Simulation summary

optB88-vdW gives trigonal Ru6Rh7Co (P3m1, No. 156) an electronic DOS in a window of about ±0.4 eV centered on the Fermi energy of 1.227 states/eV per atom, a spin polarisation in the vicinity of the Fermi level of -0.84 % and a highest spin moment of any atom of 1.401 μB.
SevenNet-l3i5+D3(BJ) (machine-learned potential) gives hexagonal InCuGa2O4 (P-6m2, No. 187) a G_VRH of 51.33 GPa, a modulus of elasticity (Hill average) of 135.0 GPa, a C11 of 202.7 GPa, a C12 of 67.92 GPa, a C13 of 44.42 GPa and a C33 of 412.6 GPa.
DFT (PBE) predicts that tetragonal Ba2InGaO4F2 (I4/mmm, No. 139) (remark: doubtful) has a directionally averaged hole effective mass (harmonic mean) of 1.022 m0.
MACE-MPA-0+D3(BJ) (machine-learned potential) predicts that tetragonal Pb3HfTi2O9 (P4/mmm, No. 123) has an E_form of -2.6 eV atom⁻¹.
MACE-MPA-0 (machine-learned potential) predicts that monoclinic TaNbN2 (Cm, No. 8) has a V/N of 11 Å3/atom.
Measurements on unstrained NaCl (NaCl type, Fm-3m) find a = 5.63 Å (298 K). Measurements on unstrained NaCl (rock salt, Fm-3m) find a density of 2.18 g/cm³ (298 K, approximate). DFT (PBEsol) predicts that rocksalt table salt (-1.5% uniaxial strain parallel to [111]) has a unit-cell parameter a of 5.584 Å, a density of 2.230 g cm⁻³, a mean NN distance of 2.792 Å, a shortest Cl–neighbor distance in the first coordination shell of 2.792 Å, a first-shell Cl bond distance (max.) of 2.792 Å and an average transverse strain of 0.460 %.
SevenNet-l3i5 (machine-learned potential) predicts that rhombohedral Li2NbBiO6 (R3, No. 146) has a V/N of 12 Å3/atom.
When MgCr2O4 (Fd-3m) is measured, the band gap is 3.1 eV (nanostructure). DFT (PBE) gives MgCr2O4 (Cmc21) a calculated direct gap Eg,dir of 1.544 eV.
SevenNet-0 (machine-learned potential) predicts that orthorhombic ScFeTa2O8 (Imm2, No. 44) has a lowest optical phonon frequency at Γ (imaginary shown as negative) of 100.5 cm-1.
DFT (PBE) predicts that hexagonal Ta3V7Si6 (P-62m, No. 189) has a V/N of 14 Å3/atom.
r2SCAN meta-GGA gives orthorhombic GeSnO3 (Amm2, No. 38) a V/N of 13 Å3/atom.
In experiments on Cd3P2 (P42/nmc), the formation enthalpy is -0.238 eV/atom (298 K). DFT (PBEsol) predicts that cubic tricadmium diphosphide (Pn-3m, No. 224) has an E_form of 0.1 eV atom⁻¹.
In the lab, Si0.5Ge0.5 (alloy, amorphous) shows an optical gap of 1.45 eV (film, hydrogenated a-Si,Ge:H, about 50 at.% Ge, glow discharge, Tauc plot). HSE06 hybrid DFT gives SiGe (Cm) (+2% biaxial strain in the (001) plane) a calculated electronic band gap of 0.8 eV.
SevenNet-l3i5 (machine-learned potential) gives LaTi2BiO6 (Cm) a lowest optical phonon frequency at Γ (imaginary shown as negative) of -31.37 cm-1.
DFT (PBE) predicts that Sn2GeSiO8 (P2/m) (+3% biaxial strain in the (001) plane) has a directionally averaged hole effective mass (harmonic mean) of 2.039 m0.
r2SCAN meta-GGA gives Au2In2SeS3 (C2) an E_form of -0.5 eV atom⁻¹.
HSE06@PBE gives CuAu-ordered AlGaAs2 (P-4m2) a calculated electronic band gap of 1.9 eV.
DFT (PBE) predicts that a sheet of AlTaSe2Te2 (-3% uniaxial strain along a shortest lattice vector) (remark: doubtful) has a WF of 4.7 eV.
DFT (PBEsol) gives InAl3 (Cmmm) (remark: without LO-TO splitting) a highest phonon wavenumber at q = 0 (without LO–TO splitting) of 262 cm-1.
DFT (PBE) predicts that cubic Laves phase CaPd2 (under 4.5 GPa pressure) has a lowest optical phonon frequency at Γ (imaginary shown as negative) of 65.26 cm-1.
WC predicts that a sheet of Bi4Te3Se3 (+2.25% biaxial strain in its plane) has an average electron effective mass of 0.09 m0.
Measurements on NiFe (tetrataenite, P4/mmm) find a density of 8.28 g/cm³. DFT (PBE) predicts that tetragonal NiFe (P4mm, No. 99) (P4mm before relaxation) has a unit-cell parameter a of 2.506 Å, a c lattice constant of 10.88 Å, a density of 8.357 g cm⁻³, a mean NN distance of 2.505 Å and a d_min(Ni–any atom) of 2.505 Å.
DFT (PBEsol) predicts that orthorhombic CuNb (Cmcm, No. 63) has an E_form of 0.1 eV atom⁻¹.
DFT-LDA gives CdI2-type platinum(IV) selenide an electronic DOS in a window of about ±0.2 eV centered on the Fermi energy of 0.250 states/eV per atom.
Experiment gives unstrained HfO2 (phase not stated) a density of 10.108 g/cm³ (X-ray diffraction). DFT (PBEsol) gives t-hafnium dioxide (-1.2% uniaxial strain parallel to [001]) a unit-cell parameter a of 3.570 Å, a c lattice constant of 5.083 Å, a density of 10.79 g cm⁻³, a mean NN distance of 2.072 Å, a shortest Hf–neighbor distance in the first coordination shell of 2.072 Å and a first-shell Hf bond distance (max.) of 2.072 Å.
PBE+D3(BJ) predicts that monoclinic Sn4Se3S5 (Cm, No. 8) has a V/N of 24 Å3/atom.
DFT (PBEsol) gives trigonal lithium indium ditelluride (P3m1, No. 156) (+1.5% (0001) biaxial strain) a V/N of 33 Å3/atom.
As measured, GaP (P63mc) has a band gap of 2.19 eV (nanostructure, film, 10 K, photoluminescence excitation). HSE06@PBE gives wurtzite gallium(III) phosphide a calculated electronic band gap of 2.0 eV.
r2SCAN0 predicts that rhombohedral InBPSb (R3m, No. 160) has a calculated electronic band gap of 1.8 eV.
Experimentally, TiAs (P63/mmc) has a = 3.64, c = 6.15 Å (β, NiAs type). DFT (PBE) predicts that NiAs-type TiAs (P63/mmc) has a density of 5.730 g cm⁻³, a mean NN distance of 2.611 Å, a unit-cell parameter a of 3.663 Å, a c lattice constant of 6.125 Å and an average Ti-site bond length (8 nearest neighbors) of 2.724 Å.
When CuSe2O5 (C2/c) is measured, the ordered moment is 0.52 μB (for Cu, at 6 K, by neutron diffraction, on a single crystal). LDA+U gives monoclinic copper(II) diselenite (C2/c, No. 15) (under biaxial strain of +1.5% in the (010) plane, other dimensions fixed) (remark: not the ground state) a highest spin moment of any atom of 0.000 μB.
HSE06 hybrid DFT predicts that monoclinic AuTlI4 (P21/c, No. 14) (+1.5% (001) biaxial strain) has a calculated electronic band gap of 0.7 eV.